DFT results

When TaVMoSi6 [P2, no. 3] (under 3 GPa) is calculated with PBEsol+SOC, the N(E) within ~0.2 eV of EF is 0.404 states/eV per atom.

When Hf4TaN5 [I4/mmm] is calculated with PBE (remark: doubtful), the N(E) within ~0.2 eV of EF is 0.326 states/eV per atom.

When Cu6GaSn [Pmm2, no. 25] (+1.6% (001) biaxial strain, out-of-plane dimension fixed) is calculated with PBE (remark: doubtful: the k-mesh, or the interpolation on it, may be too coarse), the N(E) within ~0.2 eV of EF is 0.293 states/eV per atom.

We ran r2SCAN on Ru4GeSi [P-6m2] and found that its N(E) within ~0.2 eV of EF is 0.897 states/eV per atom, its electron spin polarization in an energy window around EF is -47.51 % and its maximum local spin moment is 1.044 μB.

When 1T-platinum(IV) selenide (under 2 GPa) is calculated with PBE+D3(BJ), the N(E) within ~0.2 eV of EF is 0.238 states/eV per atom, the Fermi velocity averaged over the Fermi surface is 4.930 10⁵ m/s, the isotropically averaged Drude plasma energy is 3.138 eV, the unscreened plasma energy in the basal plane is 3.326 eV, the intraband plasma frequency ωp (E ∥ c) is 2.724 eV and the product of resistivity and electron mean free path, averaged over directions is 27.51 10⁻¹⁶ Ω m². Measurements on PtSe2 (P-3m1) find a plasma energy of 1.09 eV (in the basal plane, at 10 K, from infrared reflectivity, on a single crystal). Measurements on PtSe2 (P-3m1) at ambient pressure find a plasma energy of 1.09 eV (in the basal plane, 10 K, Drude-Lorentz fit to infrared conductivity).

We ran LAK on Li3In2 [R-3m, no. 166] and found that its N(E) within ~0.2 eV of EF is 0.204 states/eV per atom.

When Ag4CuAl5 [P-6m2] is calculated with PBEsol, the N(E) within ~0.2 eV of EF is 0.258 states/eV per atom.

We ran LDA on BaIn4Ga3 [P4/mmm, no. 123] and found that its N(E) within ~0.2 eV of EF is 0.279 states/eV per atom.

When Ti4Mo2BN [P-3m1, no. 164] (using the Zr4Mo2BN cell parameters) is calculated with PBE, the N(E) within ~0.2 eV of EF is 1.298 states/eV per atom.

We ran PBE on fcc iridium [Fm-3m, no. 225] and found that its N(E) within ~0.2 eV of EF is 0.940 states/eV per atom, its Fermi velocity averaged over the Fermi surface is 7.723 10⁵ m/s, its Hill shear modulus is 231.4 GPa, its Hill-averaged Young's modulus is 569.5 GPa, its elastic stiffness constant C11 is 598.5 GPa and its elastic stiffness constant C12 is 229.5 GPa. Measurements on it find a shear modulus of 214 GPa, a Young's modulus of 517 GPa (fcc, 293 K, static), a C11 of 580 GPa (fcc, 298 K) and a C12 of 242 GPa (fcc, 298 K).

We ran rSCAN on CoB [Pnma] (at 5 GPa) (remark: doubtful) and found that its N(E) within ~0.2 eV of EF is 0.171 states/eV per atom.

When InHF [F-43m, no. 216] is calculated with rSCAN, the N(E) within ~0.2 eV of EF is 0.550 states/eV per atom and the Fermi velocity averaged over the Fermi surface is 3.308 10⁵ m/s.

When MoNbSe4 [P-6m2] (+0.8% biaxial strain in the (0001) plane) is calculated with PBE+D3(BJ), the N(E) within ~0.2 eV of EF is 0.471 states/eV per atom, the E(ε) − E(0) is 1.439 meV atom⁻¹ and the average in-plane stress (tensile positive) is 1.584 GPa.

We ran PBEsol on TiNbN2 [I41/amd, no. 141] and found that its N(E) within ~0.2 eV of EF is 0.448 states/eV per atom and its structural energy difference relative to the C2/m form is 0.32 meV atom⁻¹.

When ZrHfSiGe [Pmmm, no. 47] is calculated with PBEsol, the N(E) within ~0.2 eV of EF is 0.426 states/eV per atom and the Fermi velocity averaged over the Fermi surface is 4.093 10⁵ m/s.

When SnGeCS [R3m, no. 160] is calculated with PBE, the N(E) within ~0.2 eV of EF is 0.274 states/eV per atom and the Fermi velocity averaged over the Fermi surface is 7.057 10⁵ m/s.

When B2 ScPt [Pm-3m] is calculated with PBE, the N(E) within ~0.2 eV of EF is 0.629 states/eV per atom and the Fermi velocity averaged over the Fermi surface is 6.868 10⁵ m/s.

When moly disulfide (MoS2) [R-3m, no. 166] is calculated with PBE+D3(BJ), the N(E) within ~0.2 eV of EF is 0.327 states/eV per atom and the structural energy difference relative to the R3m form is 259.3 meV atom⁻¹.

We ran WC on NiCuAl2 [Cm, no. 8] and found that its N(E) within ~0.2 eV of EF is 0.238 states/eV per atom and its Fermi velocity averaged over the Fermi surface is 8.095 10⁵ m/s.

When Ti2TaVSi4 [Pmmm, no. 47] (under uniaxial strain of +1.5% in the [010] direction) is calculated with MS2, the N(E) within ~0.2 eV of EF is 0.486 states/eV per atom.

We ran PBE on lithium osmate (LiOsO3) [R-3c, no. 167] and found that its N(E) within ~0.2 eV of EF is 0.548 states/eV per atom.

We ran PBE on InGaPBi [R3m] and found that its N(E) within ~0.2 eV of EF is 0.071 states/eV per atom, its Hill shear modulus is 23.36 GPa, its Hill-averaged Young's modulus is 59.74 GPa, its elastic stiffness constant C11 is 80.82 GPa, its elastic stiffness constant C12 is 30.71 GPa and its elastic stiffness constant C13 is 23.31 GPa.

When Nb3Rh [Pm-3n] (+1.6% biaxial strain in the (001) plane, other dimensions held) is calculated with WC, the N(E) within ~0.2 eV of EF is 0.772 states/eV per atom.

We ran PBEsol on WMoN2 [P-3m1, no. 164] ((11-20)-plane biaxial strain: +2%) and found that its N(E) within ~0.2 eV of EF is 0.467 states/eV per atom, its Fermi velocity averaged over the Fermi surface is 7.064 10⁵ m/s, its E(ε) − E(0) is 18.32 meV atom⁻¹ and its average in-plane stress (tensile positive) is 15.13 GPa.

When CGSe (CuGaSe2) [P4/mmm, no. 123] is calculated with PBEsol, the N(E) within ~0.2 eV of EF is 0.401 states/eV per atom and the Fermi velocity averaged over the Fermi surface is 7.607 10⁵ m/s.

We ran LDA on MoSiC2 [P3m1, no. 156] ((0001)-plane biaxial strain: +2.4%) and found that its N(E) within ~0.2 eV of EF is 0.321 states/eV per atom and its Fermi velocity averaged over the Fermi surface is 3.281 10⁵ m/s.

We ran RPBE on TaWC2 [Pmm2, no. 25] ((001)-plane biaxial strain: +1%) and found that its N(E) within ~0.2 eV of EF is 0.628 states/eV per atom and its Fermi velocity averaged over the Fermi surface is 3.622 10⁵ m/s.

We ran PBEsol on Au3Ag2In2Bi3 [C2/m, no. 12] (remark: doubtful: the k-mesh, or the interpolation on it, may be too coarse) and found that its N(E) within ~0.2 eV of EF is 0.428 states/eV per atom.

We ran r2SCAN on Ta2TiC3 [P-3m1, no. 164] (under uniaxial strain of +3% in the [0001] direction) and found that its N(E) within ~0.2 eV of EF is 0.305 states/eV per atom.

We ran TPSS on WSiC2 [P3m1, no. 156] and found that its N(E) within ~0.2 eV of EF is 0.394 states/eV per atom.

When Mn2Co2N [Cmmm, no. 65] is calculated with PBE, the N(E) within ~0.2 eV of EF is 0.704 states/eV per atom and the maximum local spin moment is 2.500 μB.

When RuBC [P-6m2] is calculated with LDA, the N(E) within ~0.2 eV of EF is 0.992 states/eV per atom, the Fermi velocity averaged over the Fermi surface is 3.418 10⁵ m/s and the maximum local spin moment is 0.000 μB.